Computed values

In the lab, BAs (F-43m) shows a highest zone-centre phonon of 698 cm⁻¹ (zinc blende, single crystal, 294 K, Raman spectroscopy). When cubic BAs (space group F-43m) is calculated with B3LYP (remark: without LO-TO splitting), the top optical phonon is 695 cm-1.
Measurements on MgCu2SiS4 (Pmn21) find a = 7.563, b = 6.448, c = 6.179 Å (single crystal, single-crystal X-ray diffraction, on the paper's own axes). When wurtzite-stannite MgCu2SiS4 is calculated with PBEsol, the lattice constant a is 7.518 Å, the lattice constant b is 6.347 Å and the lattice constant c is 6.131 Å.
In the lab, CuEr2BaO5 (Pnma) shows a = 12.12, b = 5.613, c = 7.093 Å (diffraction, on the paper's own axes). When green phase CuEr2BaO5 is calculated with HSE06, the lattice constant a is 12.050 Å, the lattice constant b is 5.610 Å and the lattice constant c is 7.092 Å.
We ran rVV10 on Na3WO4Cl (space group P4/nmm) and found that its energy of formation is -2.3 eV/atom.
When FeSO4·H2O (C2/c) is measured, a = 7.04, b = 7.576, c = 7.745 Å (single crystal, 113 K, single-crystal XRD, on the paper's own axes). We ran PBEsol on szomolnokite (FeSO4·H2O) and found that its lattice constant a is 6.823 Å, its lattice constant b is 7.774 Å, its lattice constant c is 7.573 Å and its cell angle β is 115.52 degrees.
We ran vdW-DF2 on Ce3Pd3Bi4 (space group I-43d) and found that its spin moment of Ce is 0.95 μB.
Experiment gives SnO2 (P42/mnm) a band gap of 3.5 eV (n-type electrode). We ran evGW0 on cassiterite (SnO2) (single point on the r2SCAN geometry) and found that its calculated band gap is 3.5 eV.
We ran AM05 on Hg3Cs2I8 (space group Cm, no. 8) (remark: it relaxed far from the starting structure) and found that its energy of formation is -0.7 eV/atom.
When chalcopyrite GaCuS2 (space group I-42d, no. 122) is calculated with vdW-DF3-opt2, the isotropic shear modulus is 35.4 GPa, the isotropic Young's modulus is 92.7 GPa, the isotropic Poisson's ratio is 0.309, the elastic constant C11 is 109 GPa, the elastic constant C12 is 65.5 GPa and the elastic constant C13 is 66.6 GPa.
In the lab, DyVO4 (I41/amd) shows a volume of 13.42 Å³/atom (diffraction). When DyVO4 (space group I41/amd) is calculated with revPBE, the volume is 14 Å³/atom.
Experimentally, WMgO4 (P2/c) has a refractive index of 1.988 (at 633 nm, least principal value, prism coupler). When wolframite-type WMgO4 is calculated with PBE0 (remark: of the electrons alone, at long wavelengths), the refractive index is 1.97 and the birefringence is 0.179.
In experiments on MnGeO3 (Pbca), the volume is 12.20 Å³/atom (diffraction). We ran vdW-DF2 on orthopyroxene-type MnGeO3 and found that its volume is 13 Å³/atom.